Calculated properties

## WMoO6 (P2_1/c)
DFT (PBEsol) results
heat of formation: -2.1 eV/atom

## CPb3 (P-4m2)
PET-OMat-S (machine-learned potential) results
heat of formation: 0.8 eV/atom

## rock-salt ZrN (Fm-3m)
DFT (PBEsol) results
remark: doubtful
mean magnitude of the group velocity on the Fermi surface: 10.37 10⁵ m/s

## NiAl2 (P-3m1), -2.4% uniaxial strain along [0001], other dimensions held
DFT (PBEsol) results
remark: doubtful
mean magnitude of the group velocity on the Fermi surface: 6.014 10⁵ m/s

## RuCoNiSi6 (P3m1)
MACE-MPA-0 (machine-learned potential) results
remark: without LO-TO splitting
highest phonon wavenumber at q = 0 (without LO–TO splitting): 358 cm-1

## HfTiZr2O8 (P-42m), uniaxially strained by -1.5% along [001]
HSE06 hybrid DFT results
calculated E_g^dir: 5.079 eV

## ZrOS (F-43m)
WC results
electron effective mass m*: 0.46 m_e

## hcp Ta (P6_3/mmc)
DFT (PBEsol) results
average volume per atom: 18 Å3/atom
measured: Ta (P-421m): volume 18.34 Å³/atom (diffraction)